With DFT-r2SCAN, we obtain for trigonal TiVMo2N4 (space group No. 156) an enthalpy of formation of -1.0 eV atom⁻¹.

With DFT-r2SCAN, we obtain for a Mo_Al center in chalcopyrite AgAlS2 (space group No. 122) (substituted fraction x = 1/10) (remark: doubtful) a calculated largest energy gap near the Fermi level of 1.050 eV. In experiments on undoped AgAlS2 (chalcopyrite, I-42d), the band gap is 3.13 eV.

With DFT-HSE06, we obtain for the hexagonal RhPdAs (10-10) surface (space group No. 189) (16.7-Å-thick slab) (remark: doubtful: it includes the strain energy of another functional's geometry) a surface formation energy of 1.5 J m⁻².

With MS-PBEl, we obtain for monoclinic In2Se3S2 (space group No. 8) (remark: doubtful: it includes the strain energy of another functional's geometry) an enthalpy of mixing ΔH_mix from the C2/m end members In2Se5 and In2S5 of 36.14 meV/atom.

With DFT-PBEsol, we obtain for monoclinic Fe2Nb2O7 (space group No. 12) an enthalpy of formation of -2.0 eV atom⁻¹.

Calculations on Co3Pt4Ni2 (space group C2/m) with DFT-r2SCAN yield a total magnetic moment per atom of 1.0 μB/atom.

With DFT-PBEsol, we obtain for a Si_C center in trigonal Zr2NbCN2 (space group No. 164) (11.1% Si-doped) a DOS within ~0.4 eV of EF of 0.323 states/eV per atom.

With r²SCAN+SOC, we obtain for a Sc_Hf center in tetragonal Hf2TaRu (space group No. 123) (substituted fraction x = 1/16) (remark: doubtful: it includes the strain energy of another functional's geometry) an energy of substitution of 0.3 eV.

Calculations on the (110) surface of MoIr3Al2 (space group P4/mmm) (4.1 Å film) with DFT-PBEsol yield a WF of 5.0 eV.

Calculations on a N_i[0] center in hexagonal CrN2 (space group No. 187) (36-atom host supercell, N-rich regime) with PET-OMat-S (machine-learned potential) yield an energy of formation of 6.6 eV.

Calculations on the (100) surface of SrCu3Ge2 (space group C2/m) (14.2 Å film) with MACE-MPA-0 (machine-learned potential) yield a surface formation energy of 0.9 J m⁻².

Calculations on a (001)-oriented slab of Ag4Cu (thickness ≈ 11 Å, indexed as {103} in the underlying tetragonal cell, Au substituted for the outermost Ag) with BEEF-vdW yield a calculated band-gap energy of 0.0 eV.

With HISS, we obtain for a v_O[0] center in orthorhombic ScNiNO (space group No. 47) (32-atom simulation cell) a calculated largest energy gap near the Fermi level of 2.475 eV, a calculated E_gap (HOMO-LUMO) of 2.475 eV, a net magnetic moment of the simulation cell (spin only) of 0.000 μ_B and a largest on-site spin moment of 1.701 μ_B.

Calculations on the hexagonal ScAuIn (10-10) surface (space group No. 194) (12.4-Å-thick slab) with PET-OMat-S (machine-learned potential) yield a surface formation energy of 1.1 J m⁻².

With evGW0@r²SCAN, we obtain for rhombohedral Pd2SnPbF12 (space group No. 166) a calculated band-gap energy of 4.5 eV.

Calculations on the tetragonal HfTi2C2N (110) surface (space group No. 107) (8.8-Å-thick slab) with r²SCAN+SOC yield a calculated band-gap energy of 0.0 eV.

With rVV10, we obtain for an isolated sheet of monoclinic Sb2SSeI2 (space group No. 6) (3-layer) a mean nearest-neighbour (NN) spacing of 2.849 angstrom, a separation of the outermost nuclei along the surface normal of 17.70 angstrom and a mean interlayer distance of 6.814 angstrom.

Calculations on a v_Lu[0] center (5-fold site) in monoclinic Lu4B3C4 (space group No. 10) (44-atom simulation cell) with DFT-PBEsol yield an avg. 1NN radial relaxation around the defect (+ outward, − inward) of 0.123 angstrom and a maximum displacement of a host atom from its unrelaxed position of 0.156 angstrom.

With DFT (LDA), we obtain for IrCo6Ni5 (space group Immm) a total magnetic moment per atom of 1.1 μB/atom.

Calculations on SrRhPF (space group P4/nmm) with vdW-DF3-opt1 yield a DOS within ~0.4 eV of EF of 0.453 states/eV per atom.

Calculations on the (010) surface of NbCo (space group Pnma) (5.9 Å film) with DFT-PBEsol yield a DOS within ~0.2 eV of EF of 1.031 states/eV per atom.

With DFT-PBEsol, we obtain for a Pt_Si[0] center (3-fold site) in monoclinic YPtSi2 (space group No. 11) (32-atom simulation cell) a DOS within ~0.4 eV of EF of 0.350 states/eV per atom.

Calculations on orthorhombic ZnSe (space group No. 36) with PBEsol+D3 yield an average volume per atom of 22 Å^3/atom. Experimentally, ZnSe (F-43m) has a volume of 22.55 Å³/atom (diffraction).

With DFT-PBEsol, we obtain for an O_N center in orthorhombic Ta2CN (space group No. 36) (substituted fraction x = 1/8) a DOS within ~0.4 eV of EF of 0.470 states/eV per atom.

With MACE-MPA-0 (machine-learned potential), we obtain for a Pb_Bi center in cubic NiBi2 (space group No. 205) (substituted fraction x = 1/16) an energy of substitution of 0.2 eV.

Calculations on rhombohedral ordered Hf0.5Zr0.5As0.5P0.5 (space group No. 160) with PET-OMat-S (machine-learned potential) yield a lowest zone-center optical phonon frequency (negative if imaginary) of 136.7 cm^-1.

Calculations on hexagonal YbHg2 (space group No. 191) with vdW-DF2 yield a DOS within ~0.4 eV of EF of 0.553 states/eV per atom.

Calculations on the tetragonal SrCuGe (110) surface (space group No. 109) (7.6-Å-thick slab) with r²SCAN+D3(BJ) yield a WF of 3.4 eV.

Calculations on a Sr_Nb center in trigonal Nb2C (space group No. 164) (substituted fraction x = 1/18) with DFT-HSE06 yield an energy of substitution of 5.4 eV.

With DFT-PBEsol, we obtain for a (001) film of Co2Ni (about 10 Å thick ({100} on the underlying cubic axes)) a total magnetic moment per atom of 1.4 μB/atom.

Calculations on a Ge_C center in hexagonal Ti4C2PSe (space group No. 187) (substituted fraction x = 1/8) with DFT-r2SCAN yield a cell parameter a of 3.287 angstrom, a unit-cell edge length c of 11.56 angstrom, a ⟨dNN⟩ (dopant site, 6-fold coordination) of 2.405 angstrom and a relative change in mean atomic volume of 3.963 %.

With WC, we obtain for CsNaCd2Sb2 (space group C2/m) a DOS within ~0.4 eV of EF of 0.173 states/eV per atom.